* Zr3N2 (space group R-3m): PBE volume 14.6 Å³/atom
* Na2O (space group Fm-3m), +2.4% uniaxial strain along [111], other dimensions held: LDA (remark: without LO-TO splitting) highest zone-center phonon 302 cm-1
* tetragonal lanthanum oxychloride (space group P4/nmm): PBE lowest optical phonon at the zone centre (negative if imaginary) 100.5 cm⁻¹, mean electronic relative permittivity 4.296, long-wavelength refractive index (mean over directions) 2.073, birefringence (extraordinary less ordinary index) -0.062
* MgO (space group F-43m): rigid-ion Morse (force field) (remark: without LO-TO splitting) highest zone-center phonon 476 cm-1 [experimental value: MgO (rocksalt, Fm-3m): highest zone-centre phonon 396 cm⁻¹ (single crystal, 300 K, infrared spectroscopic ellipsometry)]